Q: What does MACE-MPA-0 (machine-learned potential) give for β-magnesium pyrophosphate (-0.8% biaxial strain in the (001) plane)?
A: The average volume per atom is 10.9 Å^3/atom.
In experiments on unstrained Mg2P2O7 (C2/m), the volume is 10.69 Å³/atom (diffraction).

Task: estimate the MACE-MPA-0 (machine-learned potential) result for Al$_2$CuAg (space group P4/mmm, tetragonal).
Answer: modulus of rigidity (Hill average) 23.24 GPa, VRH Young's modulus 64.60 GPa, elastic modulus C$_{11}$ 144.1 GPa, elastic modulus C$_{12}$ 82.45 GPa, elastic modulus C$_{13}$ 82.84 GPa and elastic modulus C$_{33}$ 108.7 GPa

Task: estimate the PET-MAD-S 1.6 (machine-learned potential) result for La3Ir8Ag (space group R3m) (-0.75% biaxial strain in the (0001) plane).
Answer: average volume per atom 18.5 Å^3/atom

Q: What does PET-OMat-S+D3(BJ) (machine-learned potential) give for AlGaSb$_2$ (space group P3m1, trigonal) (remark: without LO-TO splitting)?
A: The highest-frequency Γ mode without LO–TO splitting is 318 cm^-1.

Q: What does DFT-PBEsol give for Ta2O5 (space group Pmmn) (-1.5% biaxial strain in the (001) plane, other dimensions held)?
A: The calculated minimum direct band gap is 2.909 eV.
When unstrained Ta2O5 (Amm2) is measured, the band gap is 4.0 eV (powder, diffuse reflectance).

Q: What does DFT-PBEsol give for L21 Fe$_2$MnSi?
A: The electronic density of states near the Fermi level (within about 0.2 eV) is 1.003 states/eV per atom, the mean magnitude of the group velocity on the Fermi surface is 1.307 10⁵ m/s, the DOS spin polarization near E$_F$ is 98.06 % and the highest spin moment of any atom is 2.431 μB.

Q: What does DFT-PBEsol give for Ru$_2$PbSrO$_6$ (space group I$\bar{4}$2m, tetragonal) (+1% biaxial strain in the (110) plane)?
A: The a-axis length is 5.500 Å, the lattice parameter c is 8.020 Å, the theoretical density is 8.120 g/cc, the mean NN distance is 2.092 Å, the minimum first-shell distance around O is 1.967 Å and the first-shell O bond distance (max.) is 2.006 Å.

Q: What does PET-MAD-S 1.6 (machine-learned potential) give for Re$_2$MoTa (space group P2/m, monoclinic)?
A: The incompressibility is 207 GPa.

Q: What does DFT-r2SCAN give for Sb$_2$O$_3$ (antimony trioxide) (space group P$\bar{3}$m1, trigonal)?
A: The theoretical density is 6.857 g/cc, the mean NN distance is 2.238 Å, the a-axis length is 3.807 Å, the lattice parameter c is 5.624 Å and the mean distance d$_{avg}$ of the 7 nearest atoms from the Sb site is 2.410 Å.
Measurements on Sb2O3 (valentinite, Pccn) find a density of 5.76 g/cm³ (298 K).

Task: estimate the DFT-r2SCAN result for WC (tungsten carbide) (space group P6$_3$mc, hexagonal) (on the lattice of WN) (remark: doubtful).
Answer: electronic density of states near the Fermi level (within about 0.2 eV) 0.206 states/eV per atom and mean magnitude of the group velocity on the Fermi surface 3.969 10⁵ m/s

Q: What does DFT-PBEsol give for CdSc2S4 (space group Fd-3m)?
A: The minimum optical phonon frequency ω$_{min}$ at the Γ point (imaginary modes negative) is 82.17 cm^-1 and the double refraction (n$_e$ − n$_o$) is 0.000.

Q: What does DFT-r2SCAN give for tiemannite (mercury selenide) (-1.2% biaxial strain in the (001) plane) (remark: without LO-TO splitting)?
A: The highest-frequency Γ mode without LO–TO splitting is 121 cm^-1.
In the lab, unstrained HgSe (F-43m) shows a highest zone-centre phonon of 133 cm⁻¹ (90 K, Raman scattering).

Task: estimate the DFT-PBE result for Ni$_4$Pt (space group R$\bar{3}$m, rhombohedral) (-2% biaxial strain in the (0001) plane).
Answer: (0001) out-of-plane strain 1.412 %

Task: estimate the DFT (LDA) result for MoAs (molybdenum monoarsenide) (space group P6$_3$/mmc, hexagonal).
Answer: electronic density of states near the Fermi level (within about 0.4 eV) 0.541 states/eV per atom

Q: What does AM05 give for PdNi$_7$ (space group Fm$\bar{3}$m, cubic) (remark: doubtful: it includes the strain energy of another functional's geometry)?
A: The formation energy is 0.03 eV/atom.

Q: What does revTPSS give for BiFeO3 (space group R3c) (-0.5% biaxial strain in the (0001) plane) (remark: not the ground state)?
A: The magnetic moment is 0.66 μB per atom.
In the lab, BiFeO3 (perovskite) shows a saturation moment per atom of 0.01 μB (in a saturating field, 5 K, weak ferromagnetism of canted antiferromagnet, epitaxial film, SQUID magnetometry).

Q: What does PBE0@PBE give for Ga4Al2P5As (space group Pmm2)?
A: The calculated bandgap energy is 2.75 eV.

Q: What does DFT-PBEsol give for Mg2La (space group P63/mmc)?
A: The electronic density of states near the Fermi level (within about 0.2 eV) is 0.976 states/eV per atom.

Q: What does MACE-MPA-0 (machine-learned potential) give for B2 nickel monoaluminide?
A: The formation energy is -0.66 eV/atom.
When it is measured, the formation enthalpy is -118.4 kJ/mol (cubic, 298 K).

Q: What does DFT-PBEsol give for MnCd$_2$SeTe$_2$ (space group Imm2, orthorhombic)?
A: The magnetic moment is 0.83 μB per atom.

Q: What does DFT-PBE give for cubic titanium disulfide (at 6 GPa) (remark: without LO-TO splitting)?
A: The highest-frequency Γ mode without LO–TO splitting is 400 cm^-1.

Q: What does DFT-r2SCAN give for FeSrO$_2$ (space group P4/mmm, tetragonal) (no spin)?
A: The electronic density of states near the Fermi level (within about 0.4 eV) is 0.950 states/eV per atom.

Task: estimate the DFT (LDA) result for MgZnSe2 (space group R3m).
Answer: formation energy -0.93 eV/atom

Q: What does DFT-r2SCAN give for Al$_2$Mn$_2$CaO$_7$ (space group C2/c, monoclinic)?
A: The calculated E$_g$ sampled on the k-grid (possibly larger than the full-zone gap, set to 0 when less than 0.1 eV) is 0.69 eV.

Q: What does DFT-PBEsol give for Ni$_6$Pd$_5$Mn (space group P4/mmm, tetragonal)?
A: The electronic density of states near the Fermi level (within about 0.4 eV) is 1.456 states/eV per atom, the DOS spin polarization near E$_F$ is -37.22 % and the highest spin moment of any atom is 3.265 μB.

Q: What does DFT-PBEsol give for Al$_4$NPAs$_2$ (space group Cm, monoclinic)?
A: The formation energy is -0.50 eV/atom.

Q: What does DFT-PBEsol give for AlGa (space group C2/m, monoclinic) (+2% biaxial strain in the (001) plane)?
A: The calculated bandgap energy is 0.00 eV.

Q: What does PET-OMat-S (machine-learned potential) give for rocksalt scandium nitride (space group Fm$\bar{3}$m, cubic) (+3.38% shear strain between [110] and [001])?
A: The minimum optical phonon frequency ω$_{min}$ at the Γ point (imaginary modes negative) is 270.6 cm^-1.

Task: estimate the DFT (LDA) result for SnCl$_4$ (tin tetrachloride) (space group P$\bar{4}$3m, cubic).
Answer: ν (Hill average) 0.277

Q: What does MACE-MPA-0 (machine-learned potential) give for rutile nickel fluoride (space group P4$_2$/mnm, tetragonal) (-1.6% biaxial strain in the (001) plane) (remark: without LO-TO splitting)?
A: The highest-frequency Γ mode without LO–TO splitting is 487 cm^-1.

Task: estimate the r²SCAN+rVV10 result for NbTiC$_2$ (space group P4/mmm, tetragonal) (remark: without LO-TO splitting).
Answer: highest-frequency Γ mode without LO–TO splitting 624 cm^-1

Q: What does DFT-PBEsol give for BaSrTi$_2$O$_6$ (BST50) (space group P4mm, tetragonal)?
A: The formation energy is -3.25 eV/atom.